We ran r2SCAN meta-GGA on Na3NiCo2O6 in C2/m and found that its ΔHf is -1.52 eV atom⁻¹.

We ran r²SCAN+rVV10 on orthorhombic AgClF in Pmmn and found that its ΔHf is -0.92 eV atom⁻¹.

We ran vdW-DF-cx on rhombohedral Tl₃SeF in R3̄ and found that its ΔHf is -0.79 eV atom⁻¹.

When monoclinic Na₃GdH₆ in P2₁/c is calculated with r²SCAN+rVV10, the ΔHf is -0.27 eV atom⁻¹.

We ran r2SCAN meta-GGA on hexagonal LuMgCd in P6₃/mmc and found that its ΔHf is -0.20 eV atom⁻¹.

When trigonal CsPb₂CoO₆ in P3̄1m is calculated with r²SCAN+rVV10, the ΔHf is -1.26 eV atom⁻¹.

When tetragonal CuMnSeI in P4/nmm is calculated with r²SCAN+rVV10, the ΔHf is -0.52 eV atom⁻¹.

We ran DFT (PBE) on orthorhombic TaRh₂ in Pnma and found that its ΔHf is -0.58 eV atom⁻¹.

We ran r2SCAN meta-GGA on CdNiO3 in R-3 and found that its ΔHf is -1.04 eV atom⁻¹.

We ran r2SCAN meta-GGA on filled skutterudite LaRh₄P₁₂ and found that its ΔHf is -0.72 eV atom⁻¹.

When orthorhombic PtPoO₄ in Pnna is calculated with r²SCAN+rVV10, the ΔHf is -0.87 eV atom⁻¹.

We ran r2SCAN meta-GGA on cubic ZnW₂O₄ in Fd3̄m and found that its ΔHf is -1.38 eV atom⁻¹.

When hexagonal Li₅SrO₂N in P6₃/mmc is calculated with r2SCAN meta-GGA, the ΔHf is -1.47 eV atom⁻¹.

We ran r²SCAN+rVV10 on tetragonal LaPtSi in P4/nmm and found that its ΔHf is -1.00 eV atom⁻¹.

We ran DFT (PBEsol) on monoclinic CoNi₁₁In₆ in Cm and found that its ΔHf is -0.10 eV atom⁻¹.

When monoclinic Rb₂FeO₃ in C2/m is calculated with r²SCAN+U, the ΔHf is -1.54 eV atom⁻¹.

When tetragonal Sr₃Ni₂O₅F₂ in I4/mmm is calculated with r2SCAN meta-GGA, the ΔHf is -2.48 eV atom⁻¹.

When Mg(ClO4)2 in P21/c is calculated with r²SCAN+rVV10, the ΔHf is -0.59 eV atom⁻¹. In the lab, it shows a formation enthalpy of -590.5 kJ/mol (298 K).

We ran r²SCAN+rVV10 on tetragonal Pa₂RhSb₄ in P4̄m2 and found that its ΔHf is -0.72 eV atom⁻¹.

When tetragonal K₂MnPdCl₆ in I4/m is calculated with r²SCAN+U, the ΔHf is -1.57 eV atom⁻¹.

When hexagonal ZrPdAl in P6̄2c is calculated with r2SCAN meta-GGA, the ΔHf is -0.80 eV atom⁻¹.

When CsKBe2O3 in C2/m is calculated with r²SCAN+rVV10, the ΔHf is -2.30 eV atom⁻¹.

We ran r2SCAN meta-GGA on SbSeI in I41md and found that its ΔHf is -0.33 eV atom⁻¹. In experiments on SbSeI (Pnma), the formation enthalpy is -77.31 kJ/mol (powder, 298 K, electromotive force).

When tetragonal Sc₃CoNi₂Sb₃ in I4̄m2 is calculated with DFT (PBE), the ΔHf is -0.82 eV atom⁻¹.

We ran r2SCAN meta-GGA on hexagonal Ca₅Sb₃As in P6₃/mcm and found that its ΔHf is -1.16 eV atom⁻¹.

We ran DFT (PBE) on PbI2 in C2 and found that its ΔHf is -0.59 eV atom⁻¹. In the lab, PbI2 (CdI2 type, P-3m1) shows a formation enthalpy of -41.85 kcal/mol (298 K).

When hexagonal NdZn₅ in P6/mmm is calculated with r2SCAN meta-GGA, the ΔHf is -0.36 eV atom⁻¹.

When tetragonal LuIr₈ in I4/mmm is calculated with DFT (PBE), the ΔHf is -0.12 eV atom⁻¹.

We ran DFT (PBEsol) on Na2ZrGe2O7 in C2/c and found that its ΔHf is -2.23 eV atom⁻¹.

We ran r2SCAN meta-GGA on monoclinic YRh₃Tl₂ in C2/m and found that its ΔHf is -0.38 eV atom⁻¹.

When TaNBr in P21/m is calculated with r²SCAN+rVV10, the ΔHf is -1.19 eV atom⁻¹.

We ran DFT (PBE) on Sc3Co5Sb3 in Imm2 and found that its ΔHf is -0.48 eV atom⁻¹.